Computed values

FeOCl in Pmmn by PBE+U (remark: from a calculation that gave no moduli) -> elastic constant C11 120 GPa, elastic constant C12 40.6 GPa, elastic constant C13 1.1 GPa, elastic constant C33 2.7 GPa, elastic constant C44 0.4 GPa, elastic constant C66 45.1 GPa
K2B4O7 in P-1 by HSE06 -> volume per atom 12.1 A^3/atom; vs expt.: volume 11.92 Å³/atom (diffraction)
B2 YMg in Pm-3m by PBE+D3 -> modulus of elasticity in shear (isotropic) 22.2 GPa, E (polycrystalline average) 56.8 GPa, isotropic transverse contraction ratio 0.277, elastic constant C11 53.9 GPa, elastic constant C12 36.8 GPa, elastic constant C13 36.8 GPa; vs expt.: shear modulus 26.8 GPa (Voigt average from measured stiffnesses), C11 53.3 GPa, C12 36.4 GPa
lithium fluoride LiF by HSE06+D3 (remark: without LO-TO splitting) -> highest Γ-point phonon frequency 337 cm⁻¹; vs expt.: highest zone-centre phonon 305.2 cm⁻¹
alpha-Na2B4O7 by PBE -> calculated direct band gap 4.67 eV
tetragonal CaWO4 by PBE (remark: the highest of several in any direction) -> ωLO(Γ) 870 cm⁻¹
CsCl-type YRh by LDA -> total magnetic moment per atom 0.00 μ_B/atom
nickel sulfide Ni3S2 in R32 by r²SCAN-L -> lattice parameter along the a axis 5.719 Å, length of lattice vector c 7.102 Å; vs expt.: a = 5.748, c = 7.124 Å (X-ray powder diffraction with internal standard)
Ni31Si12 in P321 by revPBE -> total magnetic moment per atom 0.00 μ_B/atom
Heusler Ni2HfAl in Fm-3m by r²SCAN0 -> Ni spin moment 0.00 Bohr magnetons
β-FeSO4 by PBE -> ΔHf -1.20 eV per atom; vs expt.: FeSO4 (phase not stated): formation enthalpy -928.4 kJ/mol (298 K)
wolframite-type MgWO4 in P2/c by PBE+U (remark: the highest polar mode's) -> ωTO(Γ) 837 cm⁻¹